1. Hf3Ge2 (space group P4/mbm): r²SCAN+D3 formation energy from the elements -0.80 eV atom⁻¹
2. Ba$_2$YGaTe$_5$ (space group Cmc2$_1$): vdW-DF-cx formation energy from the elements -1.34 eV atom⁻¹
3. zircon-type LuVO$_4$: BLYP formation energy from the elements -3.15 eV atom⁻¹
4. AgBiP$_2$Se$_6$ (space group R$\bar{3}$): RPBE (remark: it relaxed far from the starting structure) formation energy from the elements -0.18 eV atom⁻¹
5. L12 FePt3 (space group Pm-3m): DFT-r2SCAN formation energy from the elements -0.30 eV atom⁻¹; vs measured: formation enthalpy -82.78 kJ/mol (high-temperature direct synthesis calorimetry)
6. yellow-phase CsPbI$_3$: vdW-DF3-opt2 formation energy from the elements -1.05 eV atom⁻¹; vs measured: formation enthalpy -538.9 kJ/mol (solution calorimetry in DMSO)
7. Zr$_2$InC MAX phase: DFT (LDA) formation energy from the elements -0.79 eV atom⁻¹
8. Cu$_2$ZnGeSe$_4$ (space group I$\bar{4}$): vdW-DF2 formation energy from the elements -0.39 eV atom⁻¹
9. NaAl$_{11}$O$_{17}$ (space group P6$_3$/mmc): optB88-vdW formation energy from the elements -3.25 eV atom⁻¹
10. U3Si (space group I4/mcm): vdW-DF-cx formation energy from the elements -0.24 eV atom⁻¹; vs measured: formation enthalpy -100 kJ/mol (fluorine bomb calorimetry)
11. Fe2P-type Pd$_2$Ge: B3LYP formation energy from the elements -0.54 eV atom⁻¹
12. KH (space group Fm-3m), on the r2SCAN structure: RPA formation energy from the elements -0.30 eV atom⁻¹; vs measured: formation enthalpy -14.5 kcal/mol (rock-salt, 298 K)